Computed values

compound & space group & system & method & remark & result & lab value \\
\hline
L21 SnMnNi2 & - & - & DFT-PBE & - & DOS near E_F (about ±0.2 eV) 0.652 states/eV per atom; mean Fermi velocity ⟨v_F⟩ 4.483 10⁵ m/s; DOS spin polarization near E_F -26.35 %; largest atomic spin magnetic moment 3.471 μB & - \\
Ti-W compound TiW6 & Fmmm, orthorhombic & - & DFT-r2SCAN & - & lattice constant a 3.168 Å; b 4.505 Å; unit cell dimension c 31.37 Å; mass density 17.07 g/cm³; average nearest-neighbor distance 2.736 Å; average distance from Ti to its 8 nearest neighbors 2.758 Å & - \\
Ru-Rh compound Ru3Rh & P-6m2, hexagonal & neutral rhodium-on-ruthenium antisite defect (next to 12 Ru), 36 atoms per supercell & DFT-r2SCAN & - & DOS near E_F (about ±0.4 eV) 0.880 states/eV per atom & - \\
Zn3Hg3S4Se2 & P3m1, trigonal & selenium-site bromine (next to 4 Hg), 1 of 6 replaced & DFT-PBEsol & - & calculated energy gap between occupied and unoccupied states 0.000 eV & - \\
NaHFCl & R3m, rhombohedral & (11-20) surface, 6.1 Å thick layer & PET-MAD-S 1.6+D3(BJ) (machine-learned potential) & - & specific surface energy 0.22 J/m² & - \\
indium gallium nitride (In3GaN4) & R3m, rhombohedral & (11-20) surface, 5.2 Å thick layer & DFT-PBEsol & - & ionization potential 5.12 eV & - \\
MnFeNi2 & I-4m2 & (100) surface, 7.0 Å film & DFT-PBE & not the ground state & E_vac − E_F 4.30 eV & - \\
H-phase Ti2CS & - & - & PET-OMat-S (machine-learned potential) & - & atomic volume 12.5 Å³/atom & volume = 12.49 Å³/atom (diffraction) \\
Ba3ZrNb2O9 & P-3m1 & Bi substituting for Nb, 25% Bi & AM05 & - & DOS near E_F (about ±0.4 eV) 0.143 states/eV per atom & - \\
GaSbP6 & R3m, rhombohedral & (11-20) surface, 14.5 Å thick layer & DFT-r2SCAN & doubtful: it includes the strain energy of another functional's geometry & specific surface energy 0.33 J/m² & - \\
SnSiO4 & C2221, orthorhombic & - & SevenNet-l3i5 (machine-learned potential) & - & atomic volume 17.5 Å³/atom & - \\
thallium cadmium tin telluride (Tl2CdSnTe4) & I-42m, tetragonal & (100) surface, 13.0 Å thick layer & r²SCAN+rVV10 & - & calculated direct band gap 1.168 eV & - \\
lithium strontium cobalt nitride (LiSr2CoN2) & P42/mnm, tetragonal & lithium-site calcium, 1 of 4 replaced & AM05+U & doubtful: the moment doesn't fit the electron count, so bands are partly filled on this k-mesh & net spin magnetisation per cell 7.873 μB; largest atomic spin magnetic moment 1.889 μB & - \\
In2GaSb2Bi & Imm2 & (010) surface, 9.2 Å film & DFT-PBEsol & - & average nearest-neighbor distance 2.758 Å; slab thickness between the outermost nuclei 7.563 Å; shortest nearest-neighbor distance 2.693 Å & - \\
La-Hg compound LaHg2 & P6/mmm, hexagonal & neutral boron at an interstitial site, 36 atoms per supercell & DFT-PBEsol & - & DOS near E_F (about ±0.4 eV) 0.667 states/eV per atom & - \\
MoNbS2Se2 & P-6m2, hexagonal & neutral missing niobium atom, 24-atom cell, μ_i = μ_i(pure element) & DFT (LDA) & doubtful: it includes the strain energy of another functional's geometry & energy of formation 6.03 eV & - \\
Sc-Zr-Ru-Ni compound ScZrRu3Ni3 & P-4m2, tetragonal & - & RPBE & doubtful: it includes the strain energy of another functional's geometry & E_form -0.21 eV/atom & - \\
AlGa2As2Sb & I-4m2, tetragonal & (100) surface, 4.2 Å thick layer & DFT-PBEsol & - & calculated E_gap 1.01 eV & - \\
NbTaAsP & Imm2, orthorhombic & - & DFT-PBEsol & - & DOS near E_F (about ±0.2 eV) 0.152 states/eV per atom; mean Fermi velocity ⟨v_F⟩ 3.376 10⁵ m/s & - \\
Al5GaP2As4 & Cm, monoclinic & - & DFT-PBE & - & aggregate compressional wave velocity V_P 6.077 km/s; polycrystalline transverse sound velocity 3.499 km/s; Debye temperature (elastic) 409.0 K & - \\
Hf2CN & C2/m, monoclinic & - & rev-vdW-DF2 & doubtful: it includes the strain energy of another functional's geometry & E_form -1.68 eV/atom & - \\
magnesium cadmium selenide (MgCdSe2) & Pmn21, orthorhombic & (110) surface, 7.6 Å thick layer & DFT-PBE & - & ionization potential 5.52 eV & - \\
AlWRu & P3m1 & (11-20) surface, 7.1 Å film & DFT-PBEsol & - & DOS near E_F (about ±0.2 eV) 0.835 states/eV per atom & - \\
cubic BaZrO3 & Pm-3m & neutral Ba interstitial, 40-atom cell & DFT-PBEsol & - & displacement d_max of the most displaced host atom 0.640 Å & - \\
Zr4CN & Cmmm & (010) surface, 15.3 Å film & PW91 & - & E_vac − E_F 3.22 eV & - \\
Fe2SeTe & P-6m2, hexagonal & - & DFT-PBEsol & - & magnetization M 0.84 Bohr magnetons per atom & - \\
alpha-germanium(II) sulfide & - & 2D sheet, layer number N = 1 & rev-vdW-DF2 & - & cleaving energy 0.50 J/m² & - \\
WMoSe4 & Pmma & sheet, 3 layers & DFT-r2SCAN & - & ionization potential 5.10 eV & - \\
PdPtGeSi & Pmn21, orthorhombic & (100) surface, 5.4 Å thick layer & DFT (LDA) & - & E_vac − E_F 4.92 eV & - \\
antifluorite Na2S & Fm-3m & (111) surface, 15.1 Å film & DFT-PBE & - & conduction band minimum below the vacuum level 1.57 eV & - \\
Au-Tl compound AuTl2 & I4/mcm, tetragonal & - & DFT-PBE & - & DOS near E_F (about ±0.2 eV) 0.391 states/eV per atom & - \\
hafnium tin sulfide (Hf2SnS6) & P-3m1, trigonal & neutral missing sulfur atom (site 1 of 3), 36-atom cell, μ_i = μ_i(pure element) & PBE+D3(BJ) & - & energy of formation 4.30 eV & - \\